[DFT (PBEsol)] Zn2CdSSe2 (I-4m2, No. 119) (remark: doubtful): static dielectric constant = 11
[DFT (PBEsol)] Hg2Pb (P6/mmm, No. 191) (remark: without LO-TO splitting): highest zone-center phonon frequency = 96 cm⁻¹
[r2SCAN meta-GGA] B2NAs (P-4m2), -1% biaxial strain in the (001) plane (remark: doubtful: the gap is so narrow that the bands may be crossed or inverted): theoretical band gap = 0.1 eV
[PET-OMAD-S (machine-learned potential)] HgCdS2 (P-4m2, No. 115): volume = 25 Å³ per atom
[r2SCAN meta-GGA] alpha-tin (Fd-3m, No. 227), +1.6% (110) biaxial strain: volume = 36 Å³ per atom [expt.: unstrained Sn (Fd-3m): volume = 34.19 Å³/atom (diffraction)]
[PBEsol on HSE06 bands + spin-orbit coupling] ZnGeN2 (zinc germanium nitride) (R-3m, No. 166), -1% (0001) biaxial strain: electron mobility at 300 K (mean over directions) = 233.2 cm²/(V s), electron mobility at 300 K (in the strained plane, on average) = 245.3 cm²/(V s), electron mobility at 300 K (normal to the strained plane) = 208.9 cm²/(V s), hole mobility at 300 K (mean over directions) = 65.08 cm²/(V s), hole mobility at 300 K (in the strained plane, on average) = 52.62 cm²/(V s), hole mobility at 300 K (normal to the strained plane) = 89.99 cm²/(V s) [expt.: ZnGeN2 (alloy, P63mc): electron mobility = 17 cm²/(V s) (film, 295 K, Hall mobility, Hall effect)]
[r2SCAN+D4] NaCl (sodium chloride): volume = 21 Å³ per atom [expt.: volume = 22.42 Å³/atom (295 K, diffraction)]
[DFT-LDA] wurtzite boron phosphide, +3% [0001] uniaxial strain, lateral dimensions fixed: theoretical smallest direct gap = 2.583 eV [expt.: BP (F-43m): smallest direct gap = 4.25 eV (film, photo- and electroreflectance)]